Formula & Symmetry & Case & measured & Theory & Remark & Result \\
\hline
AlFeCo$_{2}$ & No. 63 & - & - & PBEsol & - & ρ 7.471 g/cm^3; average nearest-neighbor distance 2.420 Å; unit cell dimension a 5.606 Å; b-axis lattice constant 11.29 Å; c lattice constant 5.638 Å \\
KSrIn3P4 & P-43m & - & - & MACE-MPA-0 (machine-learned potential) & - & lowest optical-branch frequency at the BZ center (negative for an imaginary mode) 50.68 cm⁻¹ \\
ordered HgSe$_{0.5}$Te$_{0.5}$ & No. 166 & at the lattice parameters of Cd$_{2}$SeTe & - & PBEsol & - & average nearest-neighbor distance 2.884 Å; average distance from the Hg site to its 6 nearest neighbors 2.913 Å \\
pyrochlore Mn$_{2}$Y$_{2}$O$_{7}$ & - & +1.5% (001) biaxial strain & - & PBEsol & - & conduction-band effective mass 1.08 m0 \\
GeHfCSn & P3m1 & - & - & PBEsol & - & electronic DOS in a window of about ±0.2 eV centered on the Fermi energy 0.488 states/eV per atom; average Fermi velocity 3.707 10⁵ m/s \\
gold dioxide (AuO$_{2}$) & No. 141 & - & - & LDA & - & E$_{form}$ 0.13 eV atom⁻¹ \\
Mo$_{3}$NbC$_{2}$N$_{2}$ & No. 156 & - & - & optB86b-vdW & doubtful: it includes the strain energy of another functional's geometry & E$_{form}$ -0.50 eV atom⁻¹ \\
AgNiMnGe & No. 216 & - & - & PET-OMat-S (machine-learned potential) & - & C11 96.67 GPa; C12 112.5 GPa; C44 23.93 GPa \\
indium monosulfide (InS) & No. 225 & - & InS (Pnnm): formation enthalpy -0.7157 eV/atom (298.15 K) & PBEsol & - & E$_{form}$ -0.46 eV atom⁻¹ \\
ordered In$_{0.5}$Al$_{0.5}$P$_{0.5}$Sb$_{0.5}$ & No. 160 & +1% (0001) biaxial strain & - & CHGNet 0.3.0 (machine-learned potential) & doubtful: it relaxed to a cell whose proportions differ from the given one's by over 8% & atomic volume 26.7 Å3/atom \\
La$_{2}$BiTiO$_{6}$ & No. 146 & - & - & PBE & doubtful & atomic volume 16.7 Å3/atom \\
InGa3Al2N6 & Cm & +1.12% shear strain between [100] and [010] & - & PBE & - & total energy per atom referenced to zero strain 0.446 meV per atom; shearing stress (τ) 1.068 GPa \\
ordered PbS$_{0.25}$Se$_{0.5}$Te$_{0.25}$ & No. 25 & - & - & HSEsol & - & computed minimum direct band gap 0.536 eV \\
lithium niobate (LiNbO$_{3}$) & No. 9 & pressurized to 12 GPa & LiNbO3 (R3c) at ambient pressure: volume 10.62 Å³/atom (diffraction) & LDA & - & atomic volume 9.5 Å3/atom \\
Al$_{5}$GaPAs$_{5}$ & No. 156 & -1.5% (0001) biaxial strain & - & GFN1-xTB (tight binding) & - & total energy per atom referenced to zero strain 3.938 meV per atom; half-trace of the in-plane stress tensor (compression negative) -2.240 GPa \\
ordered AlTe$_{0.5}$Se$_{0.5}$ & No. 160 & - & - & RPBE & - & conduction-band effective mass 0.36 m0 \\
Co2GaAl & P4/mmm & +3% uniaxial strain along [110], other dimensions held & - & PET-OMat-S (machine-learned potential) & - & total energy per atom referenced to zero strain 9.436 meV per atom; uniaxial tensile stress (negative in compression) 8.230 GPa \\
Zr$_{2}$TiPb$_{3}$O$_{9}$ & No. 65 & - & - & PBEsol & doubtful & hole effective mass m$_{h}$* harmonically averaged over directions 0.484 m0 \\
NbFeSe$_{4}$ & No. 187 & - & - & rev-vdW-DF2 & - & unit cell dimension a 3.391 Å; c lattice constant 12.22 Å; ρ 6.338 g/cm^3; average nearest-neighbor distance 2.510 Å; min. Fe–1NN distance 2.425 Å; longest Fe bond length in the first coordination shell 2.425 Å \\
Zr2CO & Fd-3m & - & - & PBE & - & electronic DOS in a window of about ±0.4 eV centered on the Fermi energy 0.287 states/eV per atom; E − E(R-3m ordering) -3.406 meV per atom \\
WHf$_{3}$CN$_{3}$ & No. 99 & - & - & PBE & doubtful & electronic DOS in a window of about ±0.2 eV centered on the Fermi energy 0.408 states/eV per atom \\
ordered Sc$_{0.5}$Al$_{0.5}$N & No. 12 & - & - & GW (G0W0@PBE) & - & computed minimum direct band gap 2.988 eV \\
WHf$_{4}$C$_{5}$ & No. 166 & uniaxial strain ε = +0.8% along [0001] & - & PBEsol & - & atomic volume 11.8 Å3/atom \\
Sn$_{3}$ZrC$_{4}$ & No. 215 & uniaxial strain ε = +1.5% along [001] & - & r²SCAN & without LO-TO splitting & ω$_{max}$(Γ) 698 cm⁻¹ \\
Fe2CoNi & P4/mmm & - & - & MACE-MPA-0 (machine-learned potential) & doubtful: it relaxed to a cell whose proportions differ from the given one's by over 8% & E$_{form}$ 0.00 eV atom⁻¹ \\
CoMnV$_{2}$As$_{2}$ & No. 160 & - & - & MACE-MPA-0 (machine-learned potential) & - & E$_{form}$ -0.31 eV atom⁻¹ \\
Hf$_{2}$PbBaO$_{6}$ & No. 123 & - & - & LDA & - & E$_{form}$ -3.34 eV atom⁻¹ \\
Pb2STe & C2 & - & - & PBEsol & - & ρ 8.076 g/cm^3; average nearest-neighbor distance 3.001 Å; unit cell dimension a 7.579 Å; b-axis lattice constant 13.11 Å; c lattice constant 7.582 Å; cell angle beta (conventional cell) 109.9 ° \\
Al$_{4}$PtCuCo$_{2}$ & No. 1 & - & - & r²SCAN & - & unit cell dimension a 4.668 Å; b-axis lattice constant 4.681 Å; c lattice constant 4.689 Å; ρ 7.851 g/cm^3; average nearest-neighbor distance 2.409 Å; min. Pt–1NN distance 2.483 Å \\
MgAg$_{6}$O$_{4}$ & No. 186 & - & - & r²SCAN & - & computed band gap 0.00 eV \\
ordered ReS0.5Se1.5 & - & ultrathin sheet, on the lattice of W2SSe3 & - & PBE & doubtful & work function Φ 4.28 eV \\
AlRu$_{2}$W & No. 225 & - & - & PET-OMat-S (machine-learned potential) & - & C11 240.0 GPa; C12 248.4 GPa; C44 104.6 GPa \\